Calculated properties

At the rev-vdW-DF2 level, beta-InSe in P63/mmc shows an average volume per atom of 30.6 A^3/atom.
According to RPBE, D0a NbNi3 ((001) in-plane biaxial strain of +1.5%) has an average DOS within approximately ±0.2 eV of the Fermi level of 0.669 states/eV per atom.
At the DFT-r2SCAN level, HfSnO4 in P-4m2, #115 shows an average volume per atom of 11.2 A^3/atom.
According to mBJ, tetragonal BaTiO3 in P4mm (on the lattice of PbTiO3) (remark: doubtful) has an average electron effective mass of 0.82 m0. Experimentally, unstrained BaTiO3 (P4mm) has an electron mass of 6.5 m_e.
At the DFT-PBEsol level, scheelite SrWO4 (external pressure of 8 GPa) shows an average volume per atom of 13.2 A^3/atom.
At the SevenNet-0 (machine-learned potential) level, MnFeNi in Cm, #8 (-0.75% [010] uniaxial strain) shows an average volume per atom of 10.6 A^3/atom.
At the HSE06+D3(BJ)-ATM level, Sc2InGaO6 in R3, #146 (+2% equibiaxial strain in (11-20), other strain components zero) shows a calculated smallest direct gap of 5.266 eV.
At the PET-OMat-S (machine-learned potential) level, TiRu3O8 in Immm, #71 (+1.6% equibiaxial strain in (001), other strain components zero) shows a strain energy per atom of 9.991 meV/atom and a mean in-plane stress σ_∥ (positive = tensile) of 8.902 GPa.
At the DFT-r2SCAN level, CaMg2Bi2 in P-3m1, #164 shows an average volume per atom of 30.3 A^3/atom. In experiments on it, the volume is 29.57 Å³/atom (173 K, diffraction).
At the DFT-PBE level, InGaAl4N6 in P3m1, #156 shows an E_form of -0.94 eV/atom.
At the GLLB-SC level, In3AlN4 in P3m1, #156 (fixed Ga3AlN4 cell) shows a calculated E_gap of 1.61 eV.
According to DFT-PBEsol, MgLaYO4 in I4mm (at 6 GPa) has a calculated E_gap of 2.64 eV.
At the DFT-PBE level, TiAl in P-6m2, #187 ((0001) in-plane biaxial strain of +1%) shows an average DOS within approximately ±0.2 eV of the Fermi level of 1.327 states/eV per atom, an average Fermi velocity of 2.845 10⁵ m/s, a strain energy per atom of 1.488 meV/atom and a mean in-plane stress σ_∥ (positive = tensile) of 1.829 GPa.
At the DFT-PBEsol level, SnSi3CGe3 in Cm, #8 ((010) in-plane biaxial strain of -0.75%) shows a largest Si–ligand distance in the first coordination shell of 2.567 Å and an out-of-plane strain ε_⊥ for the (010) orientation of 0.660 %.
According to DFT-r2SCAN, SiC in P6_3/mmc, #194 (fixed GeC cell) has an average electron effective mass of 0.17 m0. When unstrained SiC (α, wurtzite, P63mc) is measured, the electron mass is 0.6 m_e.
At the DFT-PBEsol level, VMoO2 in P-3m1, #164 (remark: doubtful) shows an average DOS within approximately ±0.2 eV of the Fermi level of 0.590 states/eV per atom and an average Fermi velocity of 5.545 10⁵ m/s.
At the MACE-MPA-0 (machine-learned potential) level, HfTiO4 in I-4m2, #119 ((001) in-plane biaxial strain of -0.8%) (remark: without LO-TO splitting) shows a highest phonon wavenumber at q = 0 (without LO–TO splitting) of 628 cm⁻¹.
According to DFT-PBEsol, TiHf2NbO8 in Cmmm, #65 ((001) in-plane biaxial strain of +2.4%) has a largest atomic spin magnetic moment of 0.417 Bohr magnetons, a strain energy per atom of 14.36 meV/atom and a mean in-plane stress σ_∥ (positive = tensile) of 8.291 GPa.
At the PET-OMAD-S (machine-learned potential) level, WMoN2 in P3m1 (-0.5% uniaxial strain along [11-20]) shows an average volume per atom of 11.5 A^3/atom.
At the SevenNet-l3i5 (machine-learned potential) level, Cs2PdBr3Cl in Amm2, #38 (remark: without LO-TO splitting) shows a highest phonon wavenumber at q = 0 (without LO–TO splitting) of 298 cm⁻¹.
According to bond-order (force field), CdZnTe2 in P-4m2, #115 has an average volume per atom of 30.6 A^3/atom.
At the DFT-r2SCAN level, K3Ta2NbO9 in P4/mmm, #123 shows a lowest optical-branch frequency at the BZ center (negative for an imaginary mode) of -186.7 cm⁻¹.
According to PBE+D4, In4GaBi5 in R3m, #160 ((0001) in-plane biaxial strain of +0.75%) (remark: doubtful) has an average DOS within approximately ±0.2 eV of the Fermi level of 0.138 states/eV per atom.
According to DFT-r2SCAN, a sheet of HfSSe has a calculated E_gap of 1.24 eV.